DFT results

crystal & space group & system & functional & calculated direct band gap [eV] & measured \\
\hline
ZrLa$_{2}$BaO$_{6}$ & P2$_{1}$/c, no. 14 & (001) face, 9.0 Å thick film & HSE06@PBE & 3.999 & - \\
zinc-blende Si$_{0.5}$Ge$_{0.5}$ & - & - & HSE06@PBE & 2.495 & - \\
PbCO$_{3}$ & - & film, in (010) orientation,, ~8 Å thick, outermost O replaced by Se & HSE06@PBE & 2.728 & - \\
PtSnZr$_{2}$S$_{8}$ & C2/m, no. 12 & 2D sheet, 2L & PBE0@PBE & 2.603 & - \\
ScInN2 & R-3m & (10-10) surface, 3.8 Å film & vdW-DF-C09 & 0.482 & - \\
fluorite CdF2 & Fm-3m & (111) surface, 12.7 Å film & PBEsol+D3(BJ) & 3.178 & bulk CdF2 (Fm-3m): smallest direct gap 8.4 eV \\
tetradymite-type Sb$_{2}$SeTe$_{2}$ & R-3m, no. 166 & 2D sheet, 2L & revPBE & 0.462 & bulk Sb2SeTe2 (R-3m): band gap 0.34 eV (296 K, optical transmission) \\
ordered W$_{0.5}$Mo$_{0.5}$O$_{2}$ & Cm, no. 8 & 2D sheet, 3L & PBEsol+U & 1.515 & - \\